We ran r2SCAN on Pd2AlPb (P21/c) and found that its density is 10.12 g/cm³, its mean distance to the nearest neighbour is 2.581 Å, its lattice constant a is 7.328 Å, its lattice constant b is 6.618 Å, its lattice constant c is 6.053 Å and its β of the conventional cell is 90.45 °.
When ZrV3Co4Ge4 (Pm) (on the lattice of V3WCo4Ge4) is calculated with HSE06, the computed band gap is 0.00 eV.
We ran HSE06 on triclinic CuAgZnBr4 (P1, triclinic) (P1 ordered phase, 67% dissimilar pairs) and found that its computed band gap is 2.66 eV.
As measured, unstrained Ag3PO4 (P-43n) has a refractive index of 1.975 (powder, at 589 nm, grain immersion in index oils). We ran HSE06 on cubic Ag3PO4 ((001) in-plane biaxial strain of +2.25%) and found that its onset of strong absorption (10 per μm) is 5.095 eV, its reflectance at 589 nm is 8.578 %, its refractive index at 589 nm is 1.828, its extinction coefficient at 589 nm is 0.011, its refractive index at 193 nm is 2.140 and its extinction coefficient at 193 nm is 0.470.
When TiGeO4 (I-4) (on the lattice of SiGeO4) is calculated with HSE06, the bulk modulus is 25 GPa.
When tetragonal NiPd2Fe (P4/mmm, tetragonal) ((001) in-plane biaxial strain of -1%) is calculated with PBEsol, the strain normal to the (001) plane is 1.210 %.
We ran PBEsol on tetragonal Hf2VGe2 (P4/mbm, tetragonal) and found that its volume is 16.8 Å³/atom.
We ran SCAN on NaLa2Se3 (P-3m1) and found that its density of states within about 0.2 eV of the Fermi level is 0.310 states/eV per atom.